Simulation summary

At the DFT (PBEsol) level, Mg3Pb5S7Se [R3m] (+1.6% biaxial strain in the (0001) plane, other dimensions held) shows an energy relative to the unstrained cell of 4.775 meV/atom and a mean in-plane stress, positive in tension of 2.073 GPa.
At the rSCAN level, the strontium aluminum zirconium oxide SrAl2ZrO6 [No. 123] (remark: doubtful: it includes the strain energy of another functional's geometry) shows a formation energy of -3.22 eV/atom.
At the DFT (PBE) level, rutile TiO2 [P42/mnm] (+3% biaxial strain in the (001) plane) shows a lattice constant a of 4.785 Å, a lattice constant c of 2.917 Å, a density of 3.970 g/cm³, a mean distance to the nearest neighbour of 1.955 Å, a shortest distance from O to its first shell of neighbours of 1.955 Å and a longest distance from O to its first shell of neighbours of 2.082 Å. Experiment gives unstrained TiO2 (rutile, P42/mnm) a = 4.593 Å and a density of 4.17 g/cm³ (given as specific gravity).
At the DFT (PBEsol) level, C5Si [P3m1] shows a hole mass (harmonic mean over directions) of 0.528 m_e.
At the DFT-LDA level, the manganese germanide Mn3Ge [No. 194] shows a net magnetic moment of 0.95 μB/atom. Experimentally, Mn3Ge (D0_22, I4/mmm) has a saturation moment per atom of 0.23 μB (298 K, composition Mn3.4Ge).
According to DFT-LDA, the barium iron sulfide BaFe2S4 [No. 87] (uniaxial [001] strain of -1%) has a mean transverse strain of 0.186 %.
At the DFT (PBEsol) level, Pd [No. 225] (-3% equibiaxial strain in (110)) shows a density of states within about 0.2 eV of the Fermi level of 1.923 states/eV per atom, a mean Fermi velocity of 3.307 10⁵ m/s, an energy relative to the unstrained cell of 19.81 meV/atom and a mean in-plane stress, positive in tension of -7.515 GPa.
At the optB88-vdW level, Cu2NF [P-4m2] shows a calculated band gap of 0.00 eV.
According to DFT (PBE), Hf4CO3 [No. 47] has a formation energy of -1.91 eV/atom.
At the SCAN level, TiWO5 [Pc] (on the lattice of HfWO5) shows a calculated band gap of 1.47 eV.
According to r2SCAN+D3(BJ)-ATM, the barium titanium tin oxide Ba3Ti2SnO9 [No. 65] (uniaxial [100] strain of +1.2%) has an energy relative to the unstrained cell of 1.665 meV/atom and a uniaxial stress, positive in tension of 3.375 GPa.
At the GW (G₀W₀@PBEsol) level, BaTiO2S [No. 123] shows a calculated smallest direct gap of 1.854 eV.
According to PBE+D3, α-MgCl2 [No. 166] has a calculated band gap of 5.49 eV. As measured, it has a band gap of 9.2 eV.
According to PBE0@PBE, the gallium oxide Ga2O3 [No. 148] has a calculated smallest direct gap of 4.936 eV. Experimentally, Ga2O3 (β, C2/m) has a smallest direct gap of 4.9 eV (ARPES).
At the MACE-MPA-0 (machine-learned potential) level, the tantalum silicide TaSi [No. 65] shows a lowest optical phonon at the zone centre (negative if imaginary) of -81.86 cm⁻¹.
According to DFT (PBE), the indium gallium yttrium nitride InGa2YN4 [No. 111] (remark: without LO-TO splitting) has a highest zone-center phonon frequency of 626 cm-1.
According to DFT (PBEsol), SnSi5Ge6 [C2] (+1% uniaxial strain along [010]) has a longest distance from Sn to its first shell of neighbours of 2.605 Å and a mean transverse strain of -0.280 %.
According to DFT (PBE), fcc Cu has a bulk modulus of 138 GPa. When it is measured, the bulk modulus is 140 GPa (cold-drawn).
According to PET-OMat-S (machine-learned potential), HfTiGeSi3 [No. 5] (+1.5% shear deformation between [001] and [010]) has an energy relative to the unstrained cell of 0.763 meV/atom and a shear stress of 1.044 GPa.
According to DFT (PBE), TiNbCN [Cm] has a calculated band gap of 0.00 eV.
According to r2SCAN+rVV10, the indium sulfide InS [No. 187] (cell parameters taken from InSe) (remark: without LO-TO splitting) has a highest zone-center phonon frequency of 267 cm-1. Measurements on unstrained InS (Pnnm) find a highest zone-centre phonon of 317.6 cm⁻¹ (single crystal, 300 K, Raman scattering).
According to LAK, the copper manganese oxide CuMnO2 [No. 2] has a mean electron effective mass of 1.09 m_e.
According to DFT (PBE), SbSe3 [No. 123] (+5.4% shear deformation between [001] and [100]) has a density of states within about 0.2 eV of the Fermi level of 0.562 states/eV per atom.
At the r2SCAN meta-GGA level, KZn2 [Fd-3m] shows a density of 4.000 g/cm³, a mean distance to the nearest neighbour of 3.089 Å, a lattice constant a of 8.262 Å and a mean distance from the Zn site to its 6 nearest neighbours of 2.921 Å.